Calculated properties

| Crystal | Space group | Case | Theory | Remark | Result | expt. |
|---|---|---|---|---|---|---|
| Fe5OsAl2 | Immm | - | r2SCAN | - | ρ_calc 8.73 g/cm^3; signed distance to the hull of all other phases (positive above) 69 meV/atom; cohesive energy per atom 5.00 eV per atom; electronic density of states at the Fermi level N(EF) 0.46 per eV per atom | - |
| BaMoS3 | Pnma | - | r2SCAN | - | site magnetic moment (max.) 1.05 μB; saturation magnetization 0.14 T; magnitude of the spin polarisation P at the Fermi energy 75 %; magnetic energy difference ΔE = E_other − EFM (lowest-energy other order) 8 meV per magnetic atom | - |
| Rb3LuNb2O8 | P-3m1 | - | G₀W₀@r2SCAN, before the exciton | - | one-shot GW bandgap before subtracting the exciton binding energy 6.87 eV | - |
| chalcopyrite-ordered GaSb0.5As0.5 | - | - | r2SCAN | - | ion-clamped dielectric constant (r²SCAN) 13.50 | - |
| low quartz (SiO2) | - | - | HSE06 | - | calculated Eg (direct) 8.09 eV | SiO2 (P42/mnm): optical gap = 8.75 eV (single crystal, 290 K, optical absorption threshold) |
| Y4B | P2/m | - | r2SCAN | - | atomic volume 27.5 Å³ per atom | - |
| Bi2NiMnO6 | R3 | - | r2SCAN+U | - | ρ_calc 8.80 g/cm^3; signed distance to the hull of all other phases (positive above) 17 meV/atom | - |
| CuTaF8 | Immm | - | r2SCAN+rVV10 | - | ρ_calc 5.15 g/cm^3; signed distance to the hull of all other phases (positive above) 212 meV/atom; cohesive energy per atom 4.52 eV per atom | - |
| AlCrGeSe5 | P-1 | - | r2SCAN+rVV10 | - | formation energy per atom -0.55 eV per atom | - |
| CoHfSnO6 | P42nm | - | r2SCAN+U+rVV10 | - | ρ_calc 7.57 g/cm^3; signed distance to the hull of all other phases (positive above) 166 meV/atom | - |
| NaFe2Cl8 | C2/m | - | r2SCAN+U+rVV10 | - | ρ_calc 2.22 g/cm^3; signed distance to the hull of all other phases (positive above) 111 meV/atom | - |
| Mg3MnCoNi | F-43m | - | r2SCAN | - | net magnetic moment μ 0.00 μB/atom | - |
| YInW2N6 | C2/c | - | r2SCAN | - | atomic volume 14.5 Å³ per atom | - |
| NaLa2Nb6W3Te3O36 | P-3m1 | - | PBEsol | - | modulus of rigidity (G) 76 GPa; Young's modulus 169 GPa | - |
| TiN2O6 | P1 | - | r2SCAN+U+rVV10 | - | calculated bandgap energy 3.27 eV | - |
| Ru2CuSi | Fm-3m | - | r2SCAN | - | atomic volume 12.4 Å³ per atom | - |
| ZnGa2S4 | Fd-3m | (111) surface | PBEsol | - | surface energy 0.31 J/m2 | - |
| ScSb3Te6 | P-3m1 | - | r2SCAN+rVV10 | - | formation energy per atom -0.39 eV per atom | - |
| Bi2O3 | Fd-3m | - | HSE06 with spin-orbit coupling | - | calculated bandgap energy 3.51 eV | Bi2O3 (cubic): band gap = 2.9 eV (300 K, approximate) |
| WFe4B2P | I4/mcm | u: 6.6, double counting: fixed, bands: pbesol, kelvin: 600 | PBEsol+DMFT at 600 K with U = 6.6 eV, no U on the anions and a fixed double counting | - | percentage of magnetic-ion-derived states at the poorer edge of the DMFT gap Eg, reported as 0 if Eg is zero or set by a wide band 0.00 % | - |
| BaMgO2 | P3121 | - | r2SCAN | - | formation energy per atom -2.81 eV per atom | - |
| TiNb4Te8 | P63/mmc | - | r2SCAN+rVV10 | the magnetic order is undecided | site magnetic moment (max.) 0.84 μB; saturation magnetization 0.00 T; magnitude of the spin polarisation P at the Fermi energy 0.00 % | - |
| Co3Ni3C | P-3m1 | - | r2SCAN | - | formation energy per atom 0.10 eV per atom | - |
| Hf2TiO5 | P21/c | - | r2SCAN+U | - | ρ_calc 9.02 g/cm^3; signed distance to the hull of all other phases (positive above) 89 meV/atom | - |
| MnTi2GeO6 | R3 | - | r2SCAN+U | - | atomic volume 11.7 Å³ per atom | - |
| Cs3SI | P4/nmm | (201) slab | r2SCAN | - | surface energy 0.12 J/m2 | - |
| Ni2Au2Se5 | Pm | - | r2SCAN+rVV10 | - | site magnetic moment (max.) 1.00 μB; saturation magnetization 0.00 T; magnitude of the spin polarisation P at the Fermi energy 0.00 % | - |
| CaFeC2 | Amm2 | double counting: fixed, bands: r2scan, kelvin: 600 | r2SCAN+DMFT at 600 K with a fixed double counting, paramagnetic | - | paramagnetic DMFT band gap 0.0 eV; DMFT long-time local moment along one axis in the paramagnetic state, maximum over sites 0.86 μB; largest unscreened (instantaneous) local moment along one axis within DMFT 1.92 μB | - |
| FeMoF6 | P-3m1 | - | r2SCAN+U | - | ρ_calc 3.44 g/cm^3; signed distance to the hull of all other phases (positive above) 37 meV/atom | - |
| KAl2Bi | Cmcm | no spin | r2SCAN | - | atomic volume 29.3 Å³ per atom | - |
| FeAlB | Cmcm | double counting: fixed, bands: r2scan, kelvin: 600 | r2SCAN+DMFT at 600 K with a fixed double counting, paramagnetic | - | paramagnetic DMFT band gap 0.0 eV; DMFT long-time local moment along one axis in the paramagnetic state, maximum over sites 0.70 μB; largest unscreened (instantaneous) local moment along one axis within DMFT 1.76 μB | - |
| FeSi-type MnSi | - | j: 1.09, double counting: fixed, bands: r2scan, kelvin: 600 | r2SCAN+DMFT at 600 K with J = 1.09 eV and a fixed double counting, paramagnetic | - | paramagnetic DMFT band gap 0.0 eV; DMFT long-time local moment along one axis in the paramagnetic state, maximum over sites 1.20 μB; largest unscreened (instantaneous) local moment along one axis within DMFT 2.29 μB | MnSi (P213): band gap = 0 eV (a metal, no gap) |